First-principles data

CoNi4Pt2 (R3m, #160), (11-20) surface, film 6.5 angstroms in thickness; r2SCAN; work function: 4.65 eV
AsSU (I4/mmm, #139), (100) surface, film 3.8 angstroms in thickness; PBEsol; work function: 4.56 eV
WPt5Zn4 (P4/mmm), (110) surface, 7.9 Å film; r2SCAN+rVV10; work function: 4.90 eV
wurtzite manganese monotelluride (P63mc, #186), (11-20) surface, film 6.6 angstroms in thickness; PBEsol (remark: not the ground state); work function: 4.66 eV; vs experimental value: MnTe (P63mc): work function 4.2 eV (film, UPS)